DFT results

Calculations on InGaAl2N4 (#6) (+1.5% uniaxial strain along [100]) with PBEsol (remark: without LO-TO splitting) yield a maximum zone-center phonon frequency (no LO-TO splitting) of 708 cm⁻¹. Calculations on FePt4Ni3 (P4mm) with LDA yield a calculated energy gap of 0.00 eV. Experiment gives Re3B (Cmcm) at ambient pressure a volume of 12.21 Å³/atom (diffraction). Calculations on Re3B (Cmcm) (at 4 GPa) with PBE+rVV10L yield an average volume per atom of 12.4 A^3/atom. With PBEsol, we obtain for WCu (R-3m) a density of 14.80 g/cm^3, an average nearest-neighbor distance of 2.676 Å, a lattice parameter a of 2.676 Å, a c of 13.42 Å and an average W-site bond length (12 nearest neighbors) of 2.697 Å. With PBE, we obtain for PNbS4 (#82) (-2% biaxial strain in the (001) plane) a lowest zone-center optical phonon frequency (negative if imaginary) of 97.45 cm⁻¹. With PBE, we obtain for Li2TaNbO6 (#83) (at 1.5 GPa) a hole eff. mass (directional harmonic avg.) of 1.785 m_e. Measurements on Ta2O5 (Amm2) find a band gap of 4.0 eV (powder, diffuse reflectance). Calculations on Ta2O5 (#12) with PBE0 yield a calculated energy gap of 5.36 eV. Calculations on Mg2CdHgTe4 (Cm) (+1.5% biaxial strain in the (001) plane, other dimensions held) with PBEsol+D3(BJ) yield a calculated energy gap of 0.89 eV. With PBE, we obtain for CuPt-ordered GaAlAs2 (R3m) (-3% uniaxial strain along [1-100]) a lowest zone-center optical phonon frequency (negative if imaginary) of 63.48 cm⁻¹. Calculations on VTaO2Se2 (#65) with BLYP yield a magnetic moment of 0.00 μ_B/atom. Calculations on ScGaAlN3 (#44) with PBE yield a conduction-band effective mass of 0.51 m_e. Calculations on Pb2GaSbO6 (P4/mmm) with PET-OMAD-S (machine-learned potential) yield an average volume per atom of 12.5 A^3/atom.